DFT results

MgBiO3 (R-3) (+2% biaxial strain in the (10-10) plane) was studied in WC, where its cell volume per atom equals 14 Å^3/atom. orthorhombic Li₂Zn (Cmcm, No. 63) was studied in SevenNet-0 (machine-learned potential), where its cell volume per atom equals 16 Å^3/atom. Experimentally, HfNi2Ga (Fm-3m) has a volume of 13.81 Å³/atom (diffraction). Within SevenNet-l3i5 (machine-learned potential), cubic HfNi₂Ga (Fm3̄m, No. 225) is found to have a cell volume per atom of 14 Å^3/atom. Within r2SCAN+D3(BJ), Pd3Pt3Ag2 (P2/m) is found to have a cell volume per atom of 15 Å^3/atom. Within HSE06, rhombohedral ordered LiMg₀.₅Zn₀.₅H₃ (R3, No. 146) is found to have a cell volume per atom of 9 Å^3/atom. trigonal ordered In₀.₅Ga₀.₂₅Al₀.₂₅P (P3m1, No. 156) was studied in GFN1-xTB (tight binding), where its cell volume per atom equals 24 Å^3/atom. monoclinic Bi₂OS₂ (C2/m, No. 12) was studied in SevenNet-0+D3(BJ) (machine-learned potential), where its cell volume per atom equals 22 Å^3/atom. CuPt-ordered GaSb₀.₅As₀.₅ (1:1 superlattice) was studied in AM05, where its cell volume per atom equals 26 Å^3/atom. Within r2SCAN+D3(BJ), monoclinic N₂S₃O₂ (C2/c, No. 15) is found to have a cell volume per atom of 17 Å^3/atom. Experiment gives unstrained WO3 (P21/c) a volume of 13.22 Å³/atom (diffraction). tetragonal tungsten trioxide (P4̄2₁m, No. 113) ((001) biaxial strain, ε = -0.75%) was studied in r2SCAN, where its cell volume per atom equals 14 Å^3/atom. Within r2SCAN, tetragonal La₂InSi (P4/mmm, No. 123) is found to have a cell volume per atom of 28 Å^3/atom. Within vdW-DF2, CdTl4Sb4Te (R3m) is found to have a cell volume per atom of 43 Å^3/atom. Mo3TiV2C6 (P3m1) was studied in optPBE-vdW, where its cell volume per atom equals 10 Å^3/atom. Within MACE-MPA-0 (machine-learned potential), rhombohedral LuBiO₃ (R3c, No. 161) is found to have a cell volume per atom of 15 Å^3/atom. Within OFR2, orthorhombic Ti₃W (Amm2, No. 38) is found to have a cell volume per atom of 16 Å^3/atom. Hf6C (P-31m) was studied in PBEsol, where its cell volume per atom equals 20 Å^3/atom. Within SevenNet-0 (machine-learned potential), monoclinic As₂TlO₄F (C2/m, No. 12) (remark: doubtful: it relaxed to a cell whose proportions differ from the given one's by over 8%) is found to have a cell volume per atom of 14 Å^3/atom. tetragonal NiAu (P4/nmm, No. 129) (at a pressure of 2 GPa) was studied in r2SCAN, where its cell volume per atom equals 14 Å^3/atom. ZnCd4S3Te2 (P1) was studied in PBEsol, where its cell volume per atom equals 27 Å^3/atom. trigonal ordered Na₀.₅Li₀.₅TaS₂ (P3̄m1, No. 164) ((0001) biaxial strain, ε = -1.5%) was studied in LDA+SOC, where its cell volume per atom equals 15 Å^3/atom. LiBa2CuO4 (P4/mmm) was studied in HSE06, where its cell volume per atom equals 15 Å^3/atom. cubic Mn₂CoGa (F4̄3m, No. 216) was studied in rSCAN, where its cell volume per atom equals 13 Å^3/atom. Within rev-vdW-DF2, monoclinic ordered InSe₀.₅S₀.₅ (Cm, No. 8) (+1% strain applied along the [010] axis) is found to have a cell volume per atom of 26 Å^3/atom. SiGe3 (Imm2) was studied in Tersoff (force field), where its cell volume per atom equals 22 Å^3/atom. Within LDA, monoclinic Cu₂SiSe₃ (Cc, No. 9) is found to have a cell volume per atom of 20 Å^3/atom. rhombohedral LaZnPO (R3̄m, No. 166) (-4.5% strain applied along the [112̄0] axis) was studied in PBEsol, where its cell volume per atom equals 18 Å^3/atom. Within r2SCAN+SOC, tetragonal BaPtZnGa₂ (I4̄m2, No. 119) is found to have a cell volume per atom of 22 Å^3/atom. As measured, ZrTe (P-6m2) has a volume of 23.68 Å³/atom (diffraction). tetragonal zirconium monotelluride (P4/nmm, No. 129) was studied in AM05+SOC, where its cell volume per atom equals 24 Å^3/atom. In experiments on unstrained HgS (P3221), the volume is 23.55 Å³/atom (diffraction). cinnabar (mercury sulfide) (P3₂21, No. 154) ((0001) biaxial strain, ε = +2%) was studied in PET-OMAD-S+D3(BJ) (machine-learned potential), where its cell volume per atom equals 22 Å^3/atom. orthorhombic Zr₆Ta₃Ir₂Rh (Cmmm, No. 65) ((100) biaxial strain, ε = +2.25%) was studied in SG4, where its cell volume per atom equals 19 Å^3/atom. When MoP (P-6m2) is measured, the volume is 14.35 Å³/atom (diffraction). Within PET-OMAD-S (machine-learned potential), MoP (Fm-3m) is found to have a cell volume per atom of 15 Å^3/atom. monoclinic ordered In₀.₅Ga₁.₅CuO₃ (C2/m, No. 12) was studied in MACE-MPA-0 (machine-learned potential), where its cell volume per atom equals 12 Å^3/atom.